Calculations on HfTiMoPd [F-43m] with PET-OMat-S (machine-learned potential) yield a volume of 16.9 Å³ per atom.
Calculations on BeCu2Cl4 [I-42m] (at 4 GPa) with PBEsol+D3(BJ) yield a volume of 17.0 Å³ per atom.
Calculations on cubic AuCaBi with PET-MAD-S 1.6 (machine-learned potential) yield a volume of 27.7 Å³ per atom. When AuCaBi (F-43m) is measured, the volume is 26.80 Å³/atom (diffraction).
With TPSS, we obtain for Ga4AsSb3 [Pmm2] a volume of 27.9 Å³ per atom.
Calculations on YSc2InN [P4/mmm] with WC yield a volume of 18.7 Å³ per atom.
With r2SCAN+D3(BJ), we obtain for SnTi2S2Se4 [C2] a volume of 22.7 Å³ per atom.
With BEEF-vdW, we obtain for CdPbBr6 [R-3] a volume of 34.2 Å³ per atom.
With HSE06 hybrid DFT, we obtain for BaCd2S3 [Immm] a volume of 24.4 Å³ per atom.
With DFT (PBEsol), we obtain for YScF6 [Fm-3m] a volume of 18.2 Å³ per atom.
Calculations on In4Al3As2Sb5 [R3m] with BEEF-vdW yield a volume of 32.3 Å³ per atom.
Calculations on PTaO4 [Cm] with DFT (PBEsol) yield a volume of 13.4 Å³ per atom.
Calculations on hexagonal Gd2O3 [P-3m1] (-3.6% biaxial strain in the (10-10) plane) with HSE06 hybrid DFT yield a volume of 13.9 Å³ per atom. Experimentally, unstrained Gd2O3 (Ia-3) has a volume of 15.70 Å³/atom (diffraction).
Calculations on Ag3Sn [Pmm2] with PET-MAD-S 1.6 (machine-learned potential) yield a volume of 19.0 Å³ per atom. As measured, Ag3Sn (Pmmn) has a volume of 18.49 Å³/atom (diffraction).
With DFT-LDA, we obtain for MgY2Al [Immm] a volume of 23.5 Å³ per atom.
With MACE-MPA-0 (machine-learned potential), we obtain for Hf3Ru6InGa2 [Immm] a volume of 15.9 Å³ per atom.
With HSE06 hybrid DFT, we obtain for Mg4P6Sb12S [I-43m] a volume of 32.2 Å³ per atom.